Calculated properties

Q: What does GGA-PBEsol give for ScZr2N3 in Immm?
A: The E_f is -2.02 eV atom⁻¹.

Q: What does DFT-LDA give for orthorhombic Cd₂Hg₂SSeTe₂ in #35?
A: The E_f is -0.30 eV atom⁻¹.

Q: What does DFT-LDA give for HfZrMoGa in P4mm?
A: The E_f is -0.37 eV atom⁻¹.

Task: estimate the rVV10 result for hexagonal LaSiAl in #194.
Answer: E_f -0.61 eV atom⁻¹

Q: What does GGA-PBEsol give for tetragonal Y₂La₂O in #123?
A: The E_f is -1.14 eV atom⁻¹.

Experiment gives Mg2Y (P63/mmc) a formation enthalpy of -36.01 kJ/mol (calorimetry).
Task: estimate the HSE result for hexagonal Mg₂Y in #191.
Answer: E_f -0.10 eV atom⁻¹

Q: What does HSE give for trigonal Ba₂PbS₃ in #164 (remark: doubtful: it includes the strain energy of another functional's geometry)?
A: The E_f is -1.70 eV atom⁻¹.

Q: What does DFT-LDA give for hexagonal HfZr₂ in #191?
A: The E_f is -0.04 eV atom⁻¹.

Task: estimate the r²SCAN result for L12 NiAu₃.
Answer: E_f 0.11 eV atom⁻¹

Task: estimate the mBEEF result for tetragonal K₂CdSnS₄ in #82.
Answer: E_f -1.00 eV atom⁻¹

Task: estimate the GGA-PBEsol result for tetragonal LiCd₂GaO₄ in #121.
Answer: E_f -1.51 eV atom⁻¹

Task: estimate the MS0 result for tetragonal RbK₃Na₄S₄ in #107.
Answer: E_f -1.23 eV atom⁻¹

Q: What does GGA-PBEsol give for cubic TiTaW₂ in #216?
A: The E_f is -0.04 eV atom⁻¹.

Q: What does rev-vdW-DF2 give for orthorhombic Lu₂Pd₂Si in #71 (remark: doubtful: it includes the strain energy of another functional's geometry)?
A: The E_f is -0.85 eV atom⁻¹.

Q: What does TM give for hexagonal YHCl₂ in #194 (remark: doubtful: it includes the strain energy of another functional's geometry)?
A: The E_f is -1.95 eV atom⁻¹.

Q: What does OFR2 give for Ta3VW4 in Cmmm (remark: doubtful: it includes the strain energy of another functional's geometry)?
A: The E_f is -0.06 eV atom⁻¹.

Task: estimate the MACE-MPA-0 (machine-learned potential) result for AgMgCuSe2 in P2/c.
Answer: E_f -0.47 eV atom⁻¹

Q: What does r²SCAN give for tetragonal KRbCa₂AsSb in #99?
A: The E_f is -1.01 eV atom⁻¹.

Q: What does GGA-PBEsol give for Zr2VMo in R-3m?
A: The E_f is 0.11 eV atom⁻¹.

Q: What does GGA-PBEsol give for rhombohedral LiScPb₂O₆ in #146?
A: The E_f is -1.73 eV atom⁻¹.

Task: estimate the HSE result for orthorhombic In₄Ga₂P₃Bi₃ in #25.
Answer: E_f -0.13 eV atom⁻¹

Task: estimate the GGA-PBEsol result for La2Bi in I4/mmm.
Answer: E_f -0.78 eV atom⁻¹

Q: What does r²SCAN+SOC give for rhombohedral InGa₅AlP₇ in #160?
A: The E_f is -0.52 eV atom⁻¹.

Q: What does vdW-DF2 give for BaCaCuAg in Amm2 (remark: doubtful: it includes the strain energy of another functional's geometry)?
A: The E_f is -0.32 eV atom⁻¹.